crystal	space group	case	method	DMFT refractive index n in the long-wavelength limit	observed
ScCrO$_3$	R3c	double counting: following, bands: r2scan, kelvin: 600, wavelength: 633	r2SCAN+DMFT at 600 K with no U on the anions, paramagnetic, at long wavelengths	2.256	-
SrV$_2$O$_6$	Pnma	-	r2SCAN+DMFT at 600 K with no U on the anions, paramagnetic, at long wavelengths	2.245	-
Y$_2$FeSbO$_7$	Imma	-	PBEsol+DMFT at 600 K with no U on the anions, paramagnetic, at long wavelengths	2.106	-
BaCo$_2$(AsO$_4$)$_2$	P$\bar{3}$	-	PBEsol+DMFT at 600 K with no U on the anions, paramagnetic, at long wavelengths	1.758	-
PtVO$_4$	I4$_1$md	-	r2SCAN+DMFT at 600 K with no U on the anions, paramagnetic, at long wavelengths	3.701	-
Ga2V3O8	C2/c	-	r2SCAN+DMFT at 600 K with no U on the anions, paramagnetic, at long wavelengths	2.58	-
MnFeO$_3$	Ibca	u: 6.0, double counting: following, bands: pbesol, kelvin: 600, wavelength: 633	PBEsol+DMFT at 600 K with U = 6 eV and no U on the anions, paramagnetic, at long wavelengths	2.51	-
β′-LiNiPO$_4$	-	-	r2SCAN+DMFT at 600 K with no U on the anions, paramagnetic, at long wavelengths	1.72	LiNiPO4 (Pnma): refractive index 1.698 (single crystal, at 632.8 nm, least principal value, Brewster angle)
FeTi$_2$O$_2$(PO$_4$)$_2$	P2$_1$/c	-	PBEsol+DMFT at 600 K with no U on the anions, paramagnetic, at long wavelengths	2.12	-
MgV$_2$O$_5$	Cmcm	-	r2SCAN+DMFT at 600 K with no U on the anions, paramagnetic, at long wavelengths	2.073	-
Ga$_4$V$_2$O$_9$	P$\bar{3}$c1	-	r2SCAN+DMFT at 600 K with no U on the anions, paramagnetic, at long wavelengths	2.26	-
HfVO$_4$	C2/m	-	r2SCAN+DMFT at 600 K with no U on the anions, paramagnetic, at long wavelengths	2.24	-
beta-VTeO$_4$	-	-	r2SCAN+DMFT at 600 K with no U on the anions, paramagnetic, at long wavelengths	2.28	-